Calculated properties

With HSE06 with independent particles, we obtain for MgPd3O7 (magnesium palladium oxide) (R-3) (wavelength: 193) an absorption coefficient α at λ = 193 nm from the HSE06 band structure of 140.12 per μm, an independent-particle optical dielectric constant from the HSE06 band structure of 6.29 and an Abbe number from the HSE06 band structure of 10.0.

With HSE06 with independent particles, we obtain for ScNbO4 (scandium orthoniobate) (I-4m2) (wavelength: 193) an absorption coefficient α at λ = 193 nm from the HSE06 band structure of 67.47 per μm, an independent-particle optical dielectric constant from the HSE06 band structure of 4.16 and an Abbe number from the HSE06 band structure of 25.2.

Calculations on LiPdF5 (lithium palladium fluoride) (C2/c) (wavelength: 193) with HSE06 with independent particles yield an absorption coefficient α at λ = 193 nm from the HSE06 band structure of 73.28 per μm and an independent-particle optical dielectric constant from the HSE06 band structure of 3.17.

With HSE06 with independent particles, we obtain for Mg2Ba3As2F4 (I4/mmm) (wavelength: 193) an absorption coefficient α at λ = 193 nm from the HSE06 band structure of 103.22 per μm and an independent-particle optical dielectric constant from the HSE06 band structure of 4.88.

Experiment gives TeO2 (alpha, tetragonal paratellurite, P41212) an electronic permittivity of 5.38 (single crystal, along c, 300 K, FT-IR reflectance). Calculations on TeO2 (tellurium(IV) oxide) (P4_12_12) (wavelength: 193) with HSE06 with independent particles yield an absorption coefficient α at λ = 193 nm from the HSE06 band structure of 59.40 per μm, an independent-particle optical dielectric constant from the HSE06 band structure of 3.74 and an Abbe number from the HSE06 band structure of 26.1.

With HSE06 with independent particles, we obtain for CoCrWO6 (cobalt chromium tungsten oxide) (P312) (wavelength: 193) an absorption coefficient α at λ = 193 nm from the HSE06 band structure of 81.53 per μm and an independent-particle optical dielectric constant from the HSE06 band structure of 6.59.

Calculations on HfOS (hafnium oxysulfide) (P4/nmm) (wavelength: 193) with HSE06 with independent particles yield an absorption coefficient α at λ = 193 nm from the HSE06 band structure of 133.43 per μm and an independent-particle optical dielectric constant from the HSE06 band structure of 7.41.

Calculations on NaTaO3 (sodium tantalum oxide) (R-3c) (wavelength: 193) with HSE06 with independent particles yield an absorption coefficient α at λ = 193 nm from the HSE06 band structure of 59.29 per μm, an independent-particle optical dielectric constant from the HSE06 band structure of 4.04 and an Abbe number from the HSE06 band structure of 25.8.